First-principles data

DFT-HSE06 gives Ge2ON2 (space group P-62m) a calculated min. direct gap of 4.41 eV.
DFT-HSE06 gives Ga5O3(BO3)3 (space group R-3c) a calculated min. direct gap of 5.66 eV, a calculated band gap with SOC of 5.58 eV, a volumetric mass density of 5.13 g/cm3 and an E_hull (compound itself excluded from the hull) of 100 meV per atom.
DFT-HSE06 predicts that Ta9Ir8AuGa2Ge7 (space group P3m1) has a calculated min. direct gap of 1.34 eV.
DFT-HSE06 predicts that PbPt2O6 (space group Pbcn) has a calculated min. direct gap of 1.78 eV and a calculated band gap with SOC of 1.68 eV.
DFT-HSE06 gives zinc-blende MnSe (space group F-43m) a calculated min. direct gap of 3.22 eV. As measured, MnSe (F-43m) has a band gap of 3.4 eV (film).
DFT-HSE06 predicts that Bi2SiO5 (space group Cmc21) has a calculated min. direct gap of 4.02 eV.
DFT-HSE06 predicts that K4Tl4Al6Si6O24ClF (space group P23) has a calculated min. direct gap of 5.76 eV.
DFT-HSE06 gives HfSnO4 (space group P2/c) a calculated min. direct gap of 5.25 eV.
DFT-HSE06 gives Al2Mo3O12 (space group Ia-3d) a calculated min. direct gap of 5.22 eV and a calculated band gap with SOC of 5.15 eV.
DFT-HSE06 predicts that GdAuO3 (space group Pbcm) has a calculated min. direct gap of 3.67 eV and a calculated band gap with SOC of 3.63 eV.
DFT-HSE06 gives Be2PN3 (space group Imm2) a calculated min. direct gap of 4.08 eV, a volumetric mass density of 3.27 g/cm3 and an E_hull (compound itself excluded from the hull) of 18 meV per atom.
DFT-HSE06 gives Cu2BeSiS4 (space group Pmn21) a calculated min. direct gap of 3.00 eV.
DFT-HSE06 predicts that TlBa3N3 (space group P63/m) has a calculated min. direct gap of 1.26 eV.
r2SCAN+U gives GeV2O6 (space group C2/m) a calculated min. direct gap of 1.37 eV.
DFT-r2SCAN gives NaCaI3 (space group R-3) a calculated min. direct gap of 4.73 eV.
DFT-HSE06 predicts that ZnBiSb (space group P41212) has a calculated min. direct gap of 1.10 eV.